Simulation summary

According to MACE-MPA-0+D3(BJ) (machine-learned potential), Ba2Sr2Hf3ZrO12 (space group P4mm) has an E_f of -3.58 eV per atom. At the r²SCAN level, In3GaSc2N6 (space group Cm) shows a mass density of 5.607 g/cm^3, an average nearest-neighbor distance ⟨d_NN⟩ of 2.070 Å, a length of lattice vector a of 18.15 Å, a lattice parameter b of 3.480 Å, a lattice constant c of 5.516 Å and a lattice parameter β (conventional cell) of 90.02 °. At the PBE level, a (100)-oriented surface of In2GaP3 (space group I-4m2) (film thickness 4.0 Å) (remark: doubtful: it includes the strain energy of another functional's geometry) shows a γ_surf of 0.51 J/m^2. At the PBE level, a (11-20)-oriented surface of GaAlNP (space group P3m1) (film thickness 10.6 Å) shows an average nearest-neighbor distance ⟨d_NN⟩ of 2.000 Å, an extent of the slab's atomic coordinates along the surface normal of 9.945 Å and a shortest interatomic distance of 1.807 Å. According to PBE, ordered Mg0.8Cd0.2Se (space group R3m) has a hole effective mass m_h* harmonically averaged over directions of 0.477 m₀, a Hill shear modulus of 15.99 GPa, a VRH Young's modulus of 42.92 GPa, a c11 of 71.58 GPa and a c12 of 34.59 GPa. According to SevenNet-l3i5 (machine-learned potential), the (11-20) surface of In5PAs4 (space group R3m) (6.4 Å film) has a γ_surf of 0.46 J/m^2. At the HSE06@PBE level, a sheet of Sb2Se3 (space group Pnma) (2 layers) shows an IP of 5.25 eV. When Sb2Se3 (orthorhombic, Pbnm setting, Pnma) is measured, the ionisation energy is 5.13 eV ((100) face, XPS valence band edge and secondary electron cut-off). According to PBE, the (001) surface of pyrite-type SnO2 (space group Pa-3) (10.2 Å film) has a conduction band minimum below the vacuum level of 6.96 eV. In the lab, SnO2 (P42/mnm) shows an electron affinity of 5 eV.